Computed values

formula; space group; case; theory; volume per atom [Å^3/atom]; measured
titanite-type CaGe₂O₅; C2/c; +2.4% equibiaxial strain in (100); DFT (PBEsol); 11.9; unstrained CaGe2O5 (P1): volume = 11.28 Å³/atom (diffraction)
tetragonal Mo₅Ti₃; P4/mmm; -1.2% equibiaxial strain in (110); PET-OMat-S (machine-learned potential); 15.7; -
orthorhombic Pd₂Nb₂GeSi; Pmc2₁; -; HSEsol; 15.0; -
half-Heusler NiScSb; -; -; DFT (r2SCAN); 18.8; -
orthorhombic Al₅Co₄Ru; Cmmm; -1.6% equibiaxial strain in (001); MACE-MPA-0 (machine-learned potential); 11.8; -
Cd3Zn2STe4; Cm; at 2 GPa; DFT (PBEsol); 28.4; -
MgZn5; P-62m; -; DFT (PBEsol); 15.2; -
DyCuPb; P42/mmc; -; DFT (PBEsol); 24.6; -
triclinic C₂H₈ClNOPb; P-1; -; rVV10; 12.5; -
MnPd3Ag4; Immm; spins ferromagnetic; DFT (r2SCAN); 16.1; -
Pb5S2SeTe2; I4mm; +1.6% biaxial strain in the (110) plane; DFT (r2SCAN); 32.1; -
monoclinic Al₆In₂AsPSb₆; Cm; -; hybrid DFT (HSE06); 28.6; -
BeMgO2; I-42d; -; hybrid DFT (HSE06); 9.0; -
orthorhombic CuPd; Pmmn; -; EAM (force field); 13.5; CuPd (Pm-3m): volume = 13.34 Å³/atom (diffraction)
orthorhombic VTaO₅; Pmc2₁; +3% equibiaxial strain in (001); PET-OMAD-S+D3(BJ) (machine-learned potential); 15.4; unstrained VTaO5 (Pnma): volume = 16.19 Å³/atom (diffraction)
triclinic CoFeCl₃I; P1; -; DFT (PBEsol); 28.6; -